Simulation summary

L12 Cu3Pd, under biaxial strain of -1% in the (111) plane by r²SCAN+SOC => V/N 12 Å³ per atom [expt.: unstrained Cu3Pd (Pm-3m): volume 12.56 Å³/atom (diffraction)]
BaO6SrTi2 (Pm) by hybrid DFT (HSE06) => calculated E_g^dir 3.724 eV [expt.: BaO6SrTi2 (alloy, Pm-3m): smallest direct gap 3.96 eV (film, optical transmittance)]